When O6 Pb2 Ti1 Zr1 [Pmm2] (ε_[001] = +1%, uniaxial) is calculated with DFT (PBE), the energy relative to the unstrained structure is -0.020 meV/atom and the σ (uniaxial, tension positive) is 0.162 GPa.
When Hf1 O8 Ru1 Ti2 [P2] is calculated with DFT (PBE), the density of states within about 0.4 eV of the Fermi energy is 0.281 states/eV per atom and the highest spin moment of any atom is 1.082 μ_B.
When Cd1 Cu2 O4 Sn1 [C2/m] (-1.5% equibiaxial strain in (001)) is calculated with DFT (r2SCAN), the unit-cell edge length a is 11.62 angstrom, the lattice parameter b is 3.210 angstrom, the cell length c is 5.982 angstrom, the density is 6.352 g/cm3, the mean nearest-neighbor separation is 1.907 angstrom and the d_min(Sn–first shell) is 2.040 angstrom.
When In1 Te1 [P6_3/mmc] is calculated with DFT (PBE), the mean atomic volume is 31 Å3/atom. When In1 Te1 (Fm-3m) is measured, the volume is 29.22 Å³/atom (diffraction).
When P1 Ta1 [I4_1md] is calculated with DFT (PBEsol) (remark: without LO-TO splitting), the maximum zone-center phonon frequency (no LO-TO splitting) is 410 cm⁻¹. Measurements on it find a highest zone-centre phonon of 411 cm⁻¹ (single crystal, Raman at room temperature).
When HfSi2 [Fddd] is calculated with DFT (r2SCAN), the calculated band gap is 0.0 eV. In experiments on HfSi2 (Cmcm), the band gap is 0 eV (metallic, no gap).
We ran DFT (PBE) on Al1 Ga1 Ni2 [P4/mmm] (+2% biaxial strain in (110), no Poisson relaxation) and found that its mean nearest-neighbor separation is 2.550 angstrom, its d_min(Ga–first shell) is 2.550 angstrom and its longest center-to-vertex distance in the Ga coordination polyhedron is 2.550 angstrom.
When Al6 Nb1 Ti1 [C2/m] (-3.6% equibiaxial strain in (100)) is calculated with DFT (PBE), the density of states within about 0.2 eV of the Fermi energy is 0.279 states/eV per atom, the energy relative to the unstrained structure is 41.32 meV/atom and the mean in-plane stress (negative in compression) is -12.55 GPa.
We ran LDA (VWN) on CdI2-type VTe2 (ε_[0001] = +2%, uniaxial) and found that its density of states within about 0.2 eV of the Fermi energy is 0.900 states/eV per atom, its average vF is 2.893 10⁵ m/s and its highest spin moment of any atom is 0.000 μ_B.
When Ag4InBi [R3] is calculated with PET-OMat-S (machine-learned potential), the mean atomic volume is 22 Å3/atom.
When In2AlPSb2 [C2/m] is calculated with DFT (PBE), the unit-cell edge length a is 6.150 angstrom, the lattice parameter b is 5.879 angstrom, the cell length c is 17.78 angstrom, the density is 5.492 g/cm3, the mean nearest-neighbor separation is 2.669 angstrom and the conventional unit cell angle β is 92.47 degrees.
We ran DFT (r2SCAN) on Al1 Bi2 O6 Ru1 [P4/mmm] and found that its density of states within about 0.2 eV of the Fermi energy is 0.301 states/eV per atom.
When Al2 Nb1 Ni4 Ti1 [R-3m] (lattice parameters set to TiNbRu4Al2 values) is calculated with DFT (r2SCAN), the density of states within about 0.2 eV of the Fermi energy is 0.860 states/eV per atom.
When Cu2SnS3 [Cc] is calculated with hybrid DFT (HSE06) (remark: doubtful: the step to a band edge, which was taken from another method's bands, may not hold here), the calculated band gap is 0.5 eV.
We ran PET-OMAD-S (machine-learned potential) on Ag3 Se2 Tl1 [C2/m] (-1.6% equibiaxial strain in (001)) and found that its energy relative to the unstrained structure is 2.084 meV/atom and its mean in-plane stress (negative in compression) is -0.902 GPa.
When Cr1 Li4 O6 V1 [C2/c] is calculated with PBE+U, the unit-cell edge length a is 5.062 angstrom, the lattice parameter b is 8.737 angstrom, the cell length c is 9.720 angstrom and the conventional unit cell angle β is 99.60 degrees.
When Mg1 O2 Zn1 [R-3m] (-1.2% equibiaxial strain in (0001)) is calculated with HSE06@PBE, the calculated minimum vertical band gap is 4.938 eV. In the lab, Mg1 O2 Zn1 (alloy, P63mc) shows a band gap of 4.5 eV (film).
When Bi2O2Se [I4/mmm] (+1.5% uniaxial strain along [001], other dimensions held) is calculated with DFT (PBE), the mean nearest-neighbor separation is 2.545 angstrom, the d_min(Bi–first shell) is 2.346 angstrom and the longest center-to-vertex distance in the Bi coordination polyhedron is 2.346 angstrom.
We ran Tersoff (force field) on low cristobalite (SiO2) and found that its ΔE relative to P6222 is -14.15 meV/atom.
We ran revTPSS on Cd1 Se1 Sn1 Te1 [Ima2] and found that its calculated minimum vertical band gap is 0.339 eV.
When Al2 C3 Hf5 [R-3m] (+1.5% equibiaxial strain in (0001)) is calculated with DFT (PBE), the density of states within about 0.2 eV of the Fermi energy is 0.267 states/eV per atom, the energy relative to the unstrained structure is 7.313 meV/atom and the mean in-plane stress (negative in compression) is 5.048 GPa.
We ran r2SCAN+rVV10 on In2 Li1 Mg2 Pd3 [P-4m2] (remark: doubtful: it includes the strain energy of another functional's geometry) and found that its formation enthalpy is -0.6 eV atom⁻¹.
We ran DFT (PBEsol) on cubic GaP (remark: without LO-TO splitting) and found that its maximum zone-center phonon frequency (no LO-TO splitting) is 357 cm⁻¹. As measured, it has a highest zone-centre phonon of 364.2 cm⁻¹ (far-infrared ellipsometry).
We ran LDA+U on Hf1 O7 Ti1 Y2 [Cm] and found that its harmonic average of the effective mass of holes over crystal directions is 1.520 m₀.
We ran DFT (PBEsol) on Au1 Pd1 Sn8 [C222] (remark: doubtful) and found that its density of states within about 0.2 eV of the Fermi energy is 0.368 states/eV per atom.
When delafossite CuInO2 [R-3m] (-1.6% equibiaxial strain in (10-10)) is calculated with PET-MAD-S 1.6 (machine-learned potential), the mean atomic volume is 13 Å3/atom. Measurements on unstrained CuInO2 (R-3m) find a volume of 13.60 Å³/atom (diffraction).
When Gd2GeMoO8 [I-4] is calculated with PBE+U, the formation enthalpy is -2.9 eV atom⁻¹.
We ran PBE+D3(BJ) on In3B5N8 [P3m1] and found that its density of states within about 0.4 eV of the Fermi energy is 0.253 states/eV per atom.
We ran DFT (PBEsol) on TaRu6N7 [R-3] (on the lattice of TaNb6N7) (remark: doubtful: the average over energy may be far from the value at the Fermi level itself, and can even change the other way) and found that its density of states within about 0.4 eV of the Fermi energy is 0.481 states/eV per atom.
We ran SevenNet-0 (machine-learned potential) on 4H-ZnSe [P6_3mc] (+1.2% equibiaxial strain in (0001)) and found that its energy relative to the unstrained structure is 2.308 meV/atom and its mean in-plane stress (negative in compression) is 1.279 GPa.
We ran DFT (PBEsol) on Ga3 In1 O6 [R3] and found that its mean atomic volume is 10 Å3/atom.
We ran DFT (PBEsol) on Ga2 Ni1 Ta1 [I4/mmm] and found that its mean atomic volume is 14 Å3/atom.